Calculated properties

| Formula | Symmetry | Case | Method | Mean atomic volume [Å³/atom] | experiment |
|---|---|---|---|---|---|
| S1 Se2 Zn3 | I-4m2 | ε_[001] = -3%, uniaxial | MACE-MPA-0 (machine-learned potential) | 22.4 | - |
| L12 AuCu3 | Pm-3m | ε_[001] = +2%, uniaxial | EAM (force field) | 13.1 | unstrained AuCu3 (Pm-3m): volume 13.08 Å³/atom (diffraction) |
| Ca1 O4 Zn3 | R3m | ε_[11-20] = -2.4%, uniaxial | rigid-ion Morse (force field) | 12.5 | - |
| Al3GaS6 | R3 | - | PBEsol | 17.4 | - |
| P2 S3 | P21/c | - | PBE+D3(BJ) | 21.6 | - |
| Cd3 Se4 Zn1 | Cm | -1% equibiaxial strain in (010) | PBEsol | 26.5 | - |
| BaPbTiSnO6 | I-4 | - | PBEsol | 13.0 | - |
| shandite (Ni3Pb2S2) | - | - | AM05+U | 16.2 | volume 17.51 Å³/atom (diffraction) |
| Bi2STe2 | R3m | at 1.5 GPa | PBE+D3(BJ) | 29.4 | Bi2STe2 (R-3m) at ambient pressure: volume 32.29 Å³/atom (diffraction) |
| Co2 Ge1 Ni2 Si3 | Pm | - | optB86b-vdW | 12.2 | - |
| Bi1 Te3 | R3m | - | PBE+D4 | 32.4 | - |
| HfTaFe4 | P63mc | +0.75% biaxial strain in the (0001) plane | PBE | 13.7 | - |